{"formula": "In2La6Ge", "sg": "P-62m", "xc": "DFT-r2SCAN", "magnetization [T]": 0.16, "DOS spin polarization at E_F [%]": 77}
{"formula": "PaSc3K4S8", "sg": "R-3m", "xc": "DFT-r2SCAN", "magnetization [T]": 0.052, "DOS spin polarization at E_F [%]": 69}
{"formula": "C13H9CoN5O5", "sg": "C2/c", "xc": "r2SCAN+rVV10", "magnetization [T]": 0.11}
{"formula": "Co12Y2P7", "sg": "P-6", "xc": "DFT-r2SCAN", "magnetization [T]": 0.43, "DOS spin polarization at E_F [%]": 76, "measured": "saturation moment per atom 0.1762 μB (powder, 1.4 K, pulsed-field magnetisation up to 56 T)"}